Calculated properties

At the r²SCANh level, Th3P4-type hafnium(IV) nitride shows an E_f of -1.81 eV per atom.

According to PBE0, spinel CuRh2S4 has a mean atomic volume of 16.8 Å³/atom. As measured, it has a volume of 16.76 Å³/atom (diffraction).

According to revTPSS, rhombohedral bismuth selenide has an E_f of -0.42 eV per atom. Experiment gives it a formation enthalpy of -145.5 kJ/mol (298.15 K).

According to r²SCAN+D4, RbSb (P212121, No. 19) has a calculated band-gap energy of 0.84 eV. Experiment gives it a band gap of 0.88 eV.

At the BEEF-vdW level, Cr23C6 (Fm-3m, No. 225) shows a length of lattice vector a of 10.558 angstrom. Experimentally, it has a = 10.638 Å (cubic).

According to r²SCAN+D4, PdPb2 (I4/mcm, No. 140) has an E_f of -0.22 eV per atom.

According to optB86b-vdW, δ-Er2S3 (P21/m) has an E_f of -2.19 eV per atom.

At the PBE+D3 level, bcc vanadium shows an elastic modulus C33 of 297 GPa, an elastic modulus C44 of 24.4 GPa and an elastic modulus C66 of 24.4 GPa. In experiments on it, the C44 is 42.6 GPa (single crystal, 300 K).

At the revPBE+D3 level, rock-salt cerium monosulfide shows a length of lattice vector a of 5.589 angstrom. Experiment gives it a = 5.78 Å (NaCl type).

At the vdW-DF2 level, rock-salt uranium monoxide shows a total magnetic moment per atom of 1.11 μB/atom.

According to MS2, scheelite-type barium molybdate has a length of lattice vector a of 5.609 angstrom and a unit-cell parameter c of 12.753 angstrom. Measurements on it find a = 5.585, c = 12.829 Å (powder XRD).

According to revPBE, hcp magnesium has an elastic modulus C33 of 62.2 GPa, an elastic modulus C44 of 17.3 GPa and an elastic modulus C66 of 16.9 GPa. In the lab, Mg (P63/mmc) shows a C33 of 61.5 GPa (single crystal), a C44 of 16 GPa (hcp, 298 K) and a C66 of 16.8 GPa (hcp, single crystal).